First-principles data

SnAlLaS4 (#4); at 0 K, r²SCAN; largest linear electro-optic coefficient at constant strain: 7.32 pm/V; clamped n³r along the optimal direction: 104.7 pm/V; max. n³r^S/ε (ε parallel to the field): 6.69 pm/V
TiBa3S4F2 (#2); r²SCAN; compression modulus: 32 GPa
BiTlCs2Br6 (#14), temperature: 300, bands: hse06, carriers: holes, doping: 19; perturbation theory (r²SCAN); ion-clamped dielectric constant passed to AMSET: 4.0
BiBr (#63); r²SCAN+rVV10; net magnetization: 0.00 μ_B/atom
Pd3IrTe4 (P-3m1), wavelength: 633, thickness: 10; r²SCAN; lowest of the three principal plasma energies: 4.25 eV; middle principal plasma frequency normalised by the highest: 0.89; 633 nm reflectivity: 68 %; −ε1/ε2 at 633 nm: 0.84; lightness L*: 83; a* (CIE 1976 L*a*b*): 0.00
NbSb2 (#12); PBEsol, at 300 K with vibrations; vibrationally corrected PBEsol equilibrium volume at 300 K: 22.34 A^3/atom [experiment: volume = 22.25 Å³/atom (130 K, diffraction)]
In2MgSe4 (#166); G0W0 with spin-orbit coupling; calculated E_gap: 1.60 eV
Au2Se (R-3m); r²SCAN+rVV10; formation energy from the elements: 0.11 eV/atom